First-principles data

According to r2SCAN+U+rVV10, Mo3SeCl7 (P3m1) (remark: One compound that might be among its lowest competing phases, Mo15Se19 (from the Materials Project, space group P6_3/m, with 68 atoms in its primitive cell), went uncalculated, so the energy above the hull may be too low) has an energy above the convex hull of 15 meV per atom.

At the r2SCAN level, a (100)-oriented HoMnSi surface (Pnma) (outermost layer Si, subsurface Mn) (remark: 4f moments left out) shows a Mn magnetic moment (topmost sites, within atomic spheres) of 3.54 Bohr magnetons.

At the r2SCAN+rVV10 with HSE06 band edges level, a Zn-site vacancy (V_Zn) in ordered Mg₀.₅Zn₀.₅Se (P4̄m2) shows a 300 K emission peak width (FWHM) for capture of a CBM electron by the -1 charge state of 0.39 eV.

According to r2SCAN+rVV10, dehydroxylated pyrophyllite (Al₂Si₄O₁₁) (P1̄) has a first-neighbor distance r(Si–O) of 1.61 angstrom and a first-neighbor distance r(Al–O) of 1.67 angstrom.

According to r2SCAN, a (001)-oriented lead fluoride sulfate surface (C2/c) (outermost layer Pb, subsurface O) has a specific surface energy of 0.32 J m⁻².

According to HSE06, the (201) surface of Ag2CuF4 (Cmmm) (ending in F over Ag2CuF2, from the bulk band edges) has a VBM depth below vacuum of 6.91 eV.

According to r2SCAN, a (001)-oriented YbPd₂Si₂ surface (I4/mmm) (outermost layer a half-occupied layer of Si, subsurface Yb and, on the other side, outermost layer a half-occupied layer of Si, subsurface 2 Pd) has an average surface formation energy of 1.52 J m⁻² and a half the trace of the mean surface stress tensor (tensile positive) of 1.0 N/m.

According to r2SCAN with HSE06 band edges, a N-site vacancy (V_N) in ZnWN₂ (P6₃/mmc) has a number of singly occupied orbitals in the +1 charge state of 0.00, a number of singly occupied orbitals in the 0 charge state of 1, a number of singly occupied orbitals in the -1 charge state of 2 and a number of singly occupied orbitals in the -2 charge state of 1.

According to r2SCAN+rVV10, the (010) surface of Hg3CdTe4 (Pmn21) (ending in Hg2Te2 over HgCdTe2) has a specific surface energy of 0.22 J m⁻².

At the r2SCAN+rVV10 level, AgPd₂AuF₈ (P1̄) shows a basal spacing of the crystal of 2.98 angstrom and a d_min (interlayer, atom to atom) of 2.71 angstrom.

According to r2SCAN, a (110)-oriented Ba₄AgAuO₆ surface (Cmcm) (outermost layer Ag, subsurface O and 2 Ba) has a specific surface energy of 0.77 J m⁻².

According to HSE06, a (001)-oriented alpha-trizinc diphosphate surface (outermost layer ZnO, subsurface O, from the bulk band edges) has an EA of 3.76 eV.

At the r2SCAN level, a (111)-oriented ordered Hf₁.₅Zr₀.₅Ga surface (Fmm2) (outermost layer Hf, subsurface Ga, Hf and Zr) shows a work function Φ of 3.74 eV.

At the r2SCAN level, a (100)-oriented NiBi₂ surface (C2/m) (outermost layer Bi, subsurface Bi and Ni) shows a work function Φ of 3.99 eV.

According to r2SCAN, a chemically disordered alloy of ZnSiAsP (I4̄2d) has a mixing energy of 7.2 meV per atom, a mixing enthalpy interaction parameter of 0.057 eV per shared site, a crystallographic density Dx of 4.11 g/cc and a volume in excess of the Vegard's law prediction of -0.1 %.

At the r2SCAN with HSE06 band edges level, Li on the Mg site (Li_Mg) in Mg₃Al₂Si₃O₁₂ garnet (remark: further charges may be stable) shows a (0/1-) charge transition level above the VBM of 1.65 eV and a (0/1-) charge transition level below the CBM of 5.40 eV.

According to r2SCAN, Ge and Si on each other's sites in Ti2Ge3Si (Pmma) (charge: 0) has an antisite pair formation energy (nearby sites) of -0.08 eV.

According to r2SCAN, dilute B on the Ge site (B_Ge) in B20 iron monogermanide has a ΔH_sol at saturation of 1.58 eV and a solute misfit volume of -8.0 Å³ per solute atom.

At the r2SCAN on a learned potential's paths level, Ta migration by the interstitial mechanism in Ta3Ge (P42/n) (path: the easiest) shows a migration barrier of 0.51 eV.

According to r2SCAN+rVV10 with HSE06 band edges, antisite Bi on the In sublattice (Bi_In) in BiInTe₂ (R3m) (in the growth that favours it most) (remark: further charges may be stable; The perfect crystal gains by a distortion that a defect or a carrier set off in another calculation, so it is probably unstable at 0 K, and these numbers are for the undistorted form) has a formation energy (charge 0, Fermi level at VBM) of -0.04 eV.

At the r2SCAN level, N on O's site next to a vacancy of O in monoclinic ZrO2 (P21/c) (remark: the host may rearrange around N_O–v_O(+7); N_O–v_O(+7) may not be converged) shows a binding energy of the complex for N_O••••• + V_O•• ⇌ (N_O-V_O)••••••• (> 0 is attractive) of -0.92 eV.

According to r2SCAN, the (10-10) surface of SrLaZn2Si2 (P-3m1) (ending in half a plane of SrLa over ZnSi) has a specific surface energy of 1.41 J m⁻².

At the r2SCAN with HSE06 band edges level, Eu on the Zn site (Eu_Zn) in Mg₂ZnS₃ (Cc) shows a (1+/0) charge transition level above the VBM of 1.28 eV and a (1+/0) charge transition level below the CBM of 2.82 eV.

According to r2SCAN+rVV10, ZnSbO2Cl (P21/m) has a mean atomic volume of 16.1 Å³/atom.

At the r2SCAN level, a chemically disordered alloy of Nb₃Te₀.₇₅Au₀.₂₅ (Pm3̄n) shows a heat of formation of -0.21 eV atom⁻¹.

According to r2SCAN, a (101)-oriented MnFe₄B₂P surface (I4/mcm) (outermost layer P, subsurface Fe) has a work function Φ of 4.72 eV.

According to r2SCAN, a (110)-oriented Ru₂MnAl surface (Fm3̄m) (outermost layer Ru₂MnAl, subsurface Ru₂MnAl) has an outward relaxation of surface Al atoms relative to the slab center of 0.03 angstrom, an outward relaxation of surface Mn atoms relative to the slab center of 0.03 angstrom and an outward relaxation of surface Ru atoms relative to the slab center of -0.07 angstrom.

At the r2SCAN level, the (100) surface of AgAlGeO4 (I-4) (ending in half a plane of O over O, from the bulk band edges) shows an EA of 5.62 eV.

According to r2SCAN, the (101) surface of stannite Cu2ZnGeSe4 (I-42m) (ending in half a plane of Zn over Se) has an average surface formation energy of 0.51 J m⁻² and a half the trace of the mean surface stress tensor (tensile positive) of -0.3 N/m.

According to r2SCAN, a (010)-oriented double perovskite tricalcium tellurate surface (outermost layer O, subsurface O and CaO) has a specific surface energy of 1.46 J m⁻².

At the r2SCAN level, a (110)-oriented NiPd₄Al surface (Cmmm) (outermost layer a half-occupied layer of Pd, subsurface Ni and, on the other side, outermost layer a half-occupied layer of Pd, subsurface Pd and Al) shows an average surface formation energy of 1.88 J m⁻² and a half the trace of the mean surface stress tensor (tensile positive) of 1.4 N/m.

According to r2SCAN with HSE06 band edges, F on the O site (F_O) in C2A (Fmmm) (site 8f at 0.25 0.25 0.25) (remark: further charges may be stable) has a zero-phonon energy for hole capture at a centre of charge -1 of 4.85 eV, a lattice relaxation energy for hole capture by the -1 charge state of 1.51 eV, an avg. phonon energy (h⁺ capture at q = -1) of 63 meV, a lower-bound Huang-Rhys factor for capture of a hole by the defect with charge -1 of 24.1, a classical barrier for nonradiative hole capture in charge state -1 of 1.84 eV and a free-to-bound emission peak (radiative hole capture, initial q = -1) of 3.33 eV.